{"compound": "HgF2 (mercuric fluoride)", "space_group": "Fm-3m", "method": "DFT-PBEsol", "Hill-averaged shear modulus G_H [GPa]": 16.26, "polycrystalline Young's modulus (Hill) [GPa]": 46.28, "elastic stiffness constant C11 [GPa]": 149.7, "elastic stiffness constant C12 [GPa]": 75.34, "elastic stiffness constant C44 [GPa]": 8.64}
{"compound": "InGa2AlO6", "space_group": "Cm", "system": "under biaxial strain of -1.6% in the (001) plane", "method": "DFT-PBEsol", "energy difference ΔE with respect to the unstrained lattice [meV per atom]": 5.780, "direction-averaged in-plane stress σ_ip (positive for tension) [GPa]": -4.828}
{"compound": "Y2Mn2O7", "space_group": "Fd-3m", "system": "spin-restricted", "method": "PBE+U", "remark": "doubtful: it includes the strain energy of another functional's geometry", "E − E_FM (FM-initialized reference) [meV per Mn atom]": 3416}
{"compound": "Pb2OBr2", "space_group": "Cmmm", "method": "SevenNet-0 (machine-learned potential)", "ΔH_f [eV/atom]": -0.94, "expt.": "Pb2OBr2 (phase not stated): formation enthalpy -511.7 kJ/mol (298 K)"}
{"compound": "LaLuAl2O6", "space_group": "R32", "method": "DFT-r2SCAN", "volume per atom [Å³/atom]": 10.4}
{"compound": "calcite-type vanadium borate", "space_group": "R-3c", "system": "spin-restricted", "method": "DFT-PBE", "electronic density of states near the Fermi level (within about 0.2 eV) [states/eV per atom]": 1.441, "energy relative to the solution obtained from ferromagnetic initial spins [meV per V atom]": 829.9}
{"compound": "Ti2Nb2CN3", "space_group": "I4/mmm", "method": "DFT (LDA)", "volume per atom [Å³/atom]": 9.9}
{"compound": "Si3Ge3N8", "space_group": "Pm", "system": "-0.5% biaxial strain in the (001) plane", "method": "CHGNet 0.3.0 (machine-learned potential)", "volume per atom [Å³/atom]": 11.7}
{"compound": "Hf3SnO8", "space_group": "I-42m", "method": "rVV10+U", "orientationally averaged effective hole mass (harmonic average) [m_e]": 1.606}
{"compound": "GeSi2O6", "space_group": "C2", "system": "+2% strain applied along the [100] axis", "method": "HSE06@PBE", "calculated E_gap [eV]": 6.42}
{"compound": "MgZnTe2", "space_group": "Cm", "method": "DFT-PBEsol", "calculated E_g (direct) [eV]": 1.712}
{"compound": "Cd4HgSe5", "space_group": "I-4", "method": "DFT-PBE", "volume per atom [Å³/atom]": 30.5}
{"compound": "Ba3Ni4P4", "space_group": "Immm", "method": "DFT-PBE", "total magnetic moment per atom [Bohr magnetons per atom]": 0.00}
{"compound": "Sr2ZrRuO6", "space_group": "P4/mmm", "method": "DFT-HSE06", "remark": "not the ground state", "calculated E_gap [eV]": 0.00}
{"compound": "MnFe2Ni3", "space_group": "C2/m", "system": "under biaxial strain of -1% in the (100) plane", "method": "DFT-PBEsol", "electronic density of states near the Fermi level (within about 0.4 eV) [states/eV per atom]": 1.074, "spin polarization near the Fermi level [%]": 10.70, "maximum local spin moment [Bohr magnetons]": 2.482, "energy difference ΔE with respect to the unstrained lattice [meV per atom]": 2.113, "direction-averaged in-plane stress σ_ip (positive for tension) [GPa]": -3.232}
{"compound": "NbN", "space_group": "Fm-3m", "method": "MACE-MPA-0 (machine-learned potential)", "Hill-averaged shear modulus G_H [GPa]": 63.72, "polycrystalline Young's modulus (Hill) [GPa]": 179.8, "elastic stiffness constant C11 [GPa]": 635.2, "elastic stiffness constant C12 [GPa]": 184.8, "elastic stiffness constant C44 [GPa]": 17.08, "ν_VRH": 0.410, "expt.": "shear modulus 165 GPa (Voigt average of elastic constants measured by neutron scattering), Young's modulus 400 GPa (sound velocity), C11 608 GPa (295 K, neutron scattering), C12 134 GPa (295 K, neutron scattering), C44 117 GPa (295 K, neutron scattering), Poisson's ratio 0.26 (sound velocity)"}
{"compound": "Hg5SeTe4", "space_group": "R3m", "method": "DFT-r2SCAN", "volume per atom [Å³/atom]": 34.4}
{"compound": "hcp magnesium", "system": "under biaxial strain of -0.8% in the (11-20) plane", "method": "PET-OMAD-S (machine-learned potential)", "frequency of the lowest Γ-point optical mode (negative values denote imaginary frequencies) [cm⁻¹]": 128.3}
{"compound": "Ni3Co3Sn2", "space_group": "Pmm2", "method": "PET-OMat-S (machine-learned potential)", "Hill-averaged shear modulus G_H [GPa]": 52.48, "polycrystalline Young's modulus (Hill) [GPa]": 141.7, "ν_VRH": 0.350, "polycrystalline longitudinal sound velocity [km s⁻¹]": 4.906, "polycrystalline transverse sound velocity [km s⁻¹]": 2.356, "elastic Debye temperature θ_D [K]": 335.8}
{"compound": "α-PbO", "space_group": "P4/nmm", "method": "rVV10", "density [g/cm³]": 9.634, "avg. NN distance r_NN [angstrom]": 2.274, "lattice parameter a [angstrom]": 3.564, "unit cell dimension c [angstrom]": 6.059, "average Pb-site bond length (4 nearest neighbors) [angstrom]": 2.499, "expt.": "density 9.3 g/cm³ (litharge (tetragonal)), a = 3.97, c = 5 Å (PbO type)"}
{"compound": "TiRu2Al", "space_group": "P4/mmm", "system": "+3% uniaxial deformation along [001], cell otherwise fixed", "method": "DFT-PBE", "remark": "without LO-TO splitting", "top zone-centre optical mode [cm⁻¹]": 321}
{"compound": "cubic calcium ruthenium trioxide", "space_group": "Pm-3m", "method": "DFT-PBE", "volume per atom [Å³/atom]": 12.1, "expt.": "CaRuO3 (Pnma): volume 11.29 Å³/atom (diffraction)"}
{"compound": "NbMo2ReS8", "system": "ultrathin sheet, in-plane strain: +2%, biaxial", "method": "RPBE", "VBM depth below vacuum [eV]": 5.43}
{"compound": "SnGe3Si2N8", "space_group": "Pm", "method": "MACE-MPA-0+D3(BJ) (machine-learned potential)", "volume per atom [Å³/atom]": 12.3}